Computed values

## AlIn3NP3 [No. 8], shear strain of +3.6% between the [100] and [010] directions
PBEsol results
E_strain: 2.482 meV per atom
shear stress: 1.049 GPa

## zinc-blende cadmium sulfide [No. 216]
AM05 results
mean atomic volume: 25.1 Å³ per atom
observed: volume 24.81 Å³/atom (diffraction)

## Au2CuAl [No. 65], lattice parameters set to Pd2CuAl values
r2SCAN-L results
N(E) within ~0.2 eV of E_F: 0.248 states/eV per atom
mean magnitude of the group velocity on the Fermi surface: 11.10 10⁵ m/s

## Cs2Rb2AuBr3 [No. 65]
HSE06 results
remark: doubtful: it includes the strain energy of another functional's geometry
formation energy referenced to the Cmmm phases of Cs4AuBr3 and Rb4AuBr3: 8.226 meV per atom

## CaPtCu4 [No. 187]
HISS+SOC results
mean atomic volume: 15.9 Å³ per atom

## HfSe3 [P21/m], -1.5% uniaxial strain along [010]
rVV10 results
remark: doubtful: the smearing may have much effect on the result; without LO-TO splitting
top zone-centre optical mode: 255 cm-1
observed: unstrained HfSe3 (P21/m): highest zone-centre phonon 295 cm⁻¹ (298 K, Ag mode, Raman)

## Ta2FeCoNi4 [No. 65]
LDA results
total magnetic moment per atom: 0.25 μB/atom

## BeZn4Se4Te [No. 44]
PBEsol results
average electron effective mass: 0.12 mₑ

## ScAlN2 [R-3m]
PBEsol results
static dielectric constant: 31.4

## Li2TlGaTe4 [I-4]
SCAN+rVV10 results
orientationally averaged effective hole mass (harmonic average): 0.381 mₑ

## La4N3 [No. 221]
PBEsol results
mean atomic volume: 20.2 Å³ per atom

## LiCo2Ge [Fm-3m]
PET-OMAD-S (machine-learned potential) results
longitudinal wave velocity of the polycrystalline aggregate: 6.171 km s⁻¹
polycrystalline transverse sound velocity: 3.565 km s⁻¹
elastic Debye temperature θ_D: 537.8 K